Calculated properties

crystal; space group; system; method; result; experimental value
As2 Cs1 Fe2; #139; -; HSE06; computed band gap Eg 0.90 eV; band gap = 0 eV (a metal, no gap)
patronite vanadium tetrasulfide; -; -; HSE06; computed band gap Eg 2.61 eV; band gap = 1.0 eV (approximate)
Fe1 Mo8 Ta1; #83; (501) surface; r2SCAN; E_vac − EF 4.03 eV; -
Hf1 Pt4 Ti1 Zr2; #6; -; r2SCAN; "mass density 13.47 g/cm³; ΔE vs. competing phases 13 meV/atom; cohesive energy of the solid 6.79 eV atom⁻¹; DOS at the Fermi level 0.41 per eV per atom"; -
Al3 Cu1 Ga2 Hf1 Ti1; #25; -; PBEsol; net magnetization 0.00 μB/atom; -
Co1 Rh1 Sc2 Te2; #115; -; r2SCAN; cell volume per atom 19.4 A^3/atom; -
Be1 Sc1 Si1; #194; -; r2SCAN; net magnetization 0.00 μB/atom; -
As2 Se2 Te1; #12; -; r²SCAN+rVV10; net magnetization 0.00 μB/atom; -